DFT results

| formula | space group | case | measured | method | remark | result |
|---|---|---|---|---|---|---|
| fergusonite LuNbO$_{4}$ | - | - | a = 6.981, b = 10.827, c = 5.041 Å (single crystal, single-crystal X-ray diffraction, on the paper's own axes) | DFT-HSE06 | - | ρ 7.699 g/cm^3; mean distance to the closest neighbouring atom 1.938 Å; a 6.990 Å; b-axis length 10.87 Å; c-axis length 5.044 Å; β angle of the conventional unit cell 131.7 degrees |
| MnCo$_{3}$Al$_{2}$Ga$_{2}$ | P4mm, tetragonal | 2/2 superlattice | - | BEEF-vdW | - | formation energy from the elements -0.38 eV/atom |
| TiNbCo$_{4}$ | F-43m, cubic | 1/1 superlattice | - | DFT-HSE06 | doubtful: it includes the strain energy of another functional's geometry | formation energy from the elements 0.02 eV/atom |
| Cd4MgHgSe4Te2 | Pmm2 | 1 + 1 superlattice | - | TPSSh | - | calculated electronic band gap 1.05 eV |
| Mg2Ag3In | P-3m1 | - | - | DFT-PBEsol | - | mean density of states in a window of roughly ±0.4 eV centred on E$_{F}$ 0.224 states/eV per atom |
| ordered Ta$_{0.5}$Nb$_{0.5}$Te$_{2}$ | P3m1, trigonal | 2/2 superlattice | - | PBEsol+DMFT | - | maximum long-time d-shell magnetic moment in the paramagnetic phase 0.315 μ_B; largest instantaneous d-shell moment m$_{inst}$ 1.761 μ_B; QP mass enhancement 1.099 |
| NbCoSi | F-43m | - | - | MS-B86bl | - | formation energy from the elements -0.61 eV/atom |
| MgLa2C2 | I4/mmm | - | - | DFT-HSE06 | doubtful: it includes the strain energy of another functional's geometry | formation energy from the elements 0.10 eV/atom |
| InAl$_{2}$PSb$_{2}$ | Imm2, orthorhombic | - | - | DFT-HSE06 | doubtful | electron band mass 0.21 m₀ |
| Cu$_{3}$AsSe$_{4}$ | P-43m, cubic | - | - | r²SCAN+D4 | - | mean density of states in a window of roughly ±0.4 eV centred on E$_{F}$ 0.435 states/eV per atom |
| Zr$_{2}$Fe | I4/mmm, tetragonal | - | Zr2Fe (I4/mcm): volume 19.01 Å³/atom (diffraction) | DFT (LDA) | - | mean atomic volume 16.9 Å^3/atom |
| InCrFBr$_{2}$ | P4/mmm, tetragonal | - | - | DFT-r2SCAN | - | mean density of states in a window of roughly ±0.4 eV centred on E$_{F}$ 0.144 states/eV per atom; spin polarization ratio near the Fermi energy 99.73 %; largest on-site spin moment 3.768 μ_B |
| Ce$_{2}$IrPtSi$_{2}$ | Imm2, orthorhombic | 1/1 superlattice | - | TM | - | mean density of states in a window of roughly ±0.4 eV centred on E$_{F}$ 2.163 states/eV per atom |
| RhCo$_{4}$ | C2/m, monoclinic | - | - | DFT-PBEsol | - | average distance between Rh and its 12 nearest neighbours 2.539 Å |
| CsRbMgCdSb$_{2}$ | Pm, monoclinic | 2/2 superlattice | - | DFT-HSE06 | - | mean atomic volume 35.9 Å^3/atom |
| Ag$_{2}$SnAsSe$_{2}$S$_{2}$ | P1, triclinic | 2/2 superlattice | - | DFT-PBEsol | - | formation energy from the elements -0.18 eV/atom |
| Ag$_{2}$AlGaS$_{4}$ | I-4, tetragonal | 1/1 superlattice | - | DFT-r2SCAN | - | mean atomic volume 21.3 Å^3/atom |
| SnPbMg$_{2}$Se$_{2}$Te$_{2}$ | P3m1, trigonal | 2/2 superlattice | - | r²SCAN0 | - | calculated electronic band gap 2.15 eV |
| Cu3Au-type VIr$_{3}$ | - | - | volume 13.83 Å³/atom (diffraction) | SOGGA | - | mean atomic volume 13.6 Å^3/atom |
| Sc$_{2}$Ag$_{2}$Cu$_{2}$InGa | P-4m2, tetragonal | 2/2 superlattice | - | DFT-r2SCAN | - | mean atomic volume 16.9 Å^3/atom |
| HgCdSTe | R3m, rhombohedral | - | - | mBEEF | - | formation energy from the elements -0.35 eV/atom |
| CuAl2-type Ta$_{2}$Ni | - | - | - | DFT-HSE06 | - | mean density of states in a window of roughly ±0.4 eV centred on E$_{F}$ 0.660 states/eV per atom |
| Ag2BrI | - | sheet | - | rev-vdW-DF2 | - | calculated electronic band gap 1.57 eV |
| VPdIr$_{4}$ | C2/m, monoclinic | - | - | DFT (LDA) | - | mean density of states in a window of roughly ±0.4 eV centred on E$_{F}$ 1.057 states/eV per atom |